DFT results

Formula; Space group; System; lab value; Method; Remark; Result
rhombohedral MgV2ZrO6; R3; Ti_V defect (site 1 of 2), 1 in 8; -; HSE06 hybrid DFT; doubtful; computed widest gap in the density of states around E_F 1.490 eV
rhombohedral cadmium cyanamide (CdCN2); R-3m; Zn_Cd defect, 1 in 8; -; DFT-LDA; -; "computed widest gap in the density of states around E_F 2.067 eV; computed occupied-unoccupied gap 2.067 eV"
Y2MnZrS6; R3; -; -; DFT (PBEsol); -; "computed widest gap in the density of states around E_F 0.709 eV; computed occupied-unoccupied gap 0.709 eV"
beta-indium monoselenide; -; Rh_Se defect, 1 in 16; undoped InSe (P63/mmc): band gap = 1.28 eV; HSE06 hybrid DFT; -; "computed widest gap in the density of states around E_F 0.864 eV; computed occupied-unoccupied gap 0.021 eV; net spin magnetic moment per cell 1 μ_B; max. atomic spin moment m_s 0.149 μ_B"
tetragonal Ba2RuN2; I4/mmm; neutral Va_Ru defect, 25-atom cell; -; HSE06 hybrid DFT; -; "computed widest gap in the density of states around E_F 1.117 eV; computed occupied-unoccupied gap 0.000 eV"
tetragonal Y2MnAsO8; I-4m2; neutral Va_O defect (next to 1 Mn), 36-atom cell; -; HSE06 hybrid DFT; -; "computed widest gap in the density of states around E_F 2.302 eV; computed occupied-unoccupied gap 2.302 eV; net spin magnetic moment per cell 8 μ_B; max. atomic spin moment m_s 3.139 μ_B"
trigonal Ca2MnO3; P-3m1; -; -; optPBE-vdW; -; "computed widest gap in the density of states around E_F 1.038 eV; computed occupied-unoccupied gap 1.038 eV"
calcium metagermanate perovskite; Pnma; Ga_Ge defect, 1 in 8; -; PBEsol+D3(BJ); -; "computed widest gap in the density of states around E_F 2.377 eV; computed occupied-unoccupied gap 0.000 eV"
monoclinic Ba2CaSnSe4; P2/m; -; -; DFT (PBEsol); -; "computed widest gap in the density of states around E_F 1.353 eV; computed occupied-unoccupied gap 1.353 eV"
M'-yttrium tantalate; P2/c; Mn_Ta defect, 1 in 4; YTaO4 (P2/c): optical gap = 5.1 eV (at an unstated temperature, from absorption and luminescence, on a powder); MS0; -; "computed widest gap in the density of states around E_F 1.297 eV; computed occupied-unoccupied gap 1.297 eV"
wurtz-stannite Cu2CdSiS4; -; Ge_Si defect, 1 in 4; undoped Cu2CdSiS4 (wurtz-stannite, Pmn21): band gap = 2.45 eV (300 K, indirect); HSE06 hybrid DFT; -; "computed widest gap in the density of states around E_F 2.155 eV; computed occupied-unoccupied gap 2.155 eV"
trigonal germanium nitride (Ge3N4); P31c; Mn_Ge defect (site 2 of 2), 1 in 12; -; r²SCAN+rVV10; -; "computed widest gap in the density of states around E_F 0.488 eV; computed occupied-unoccupied gap 0.419 eV"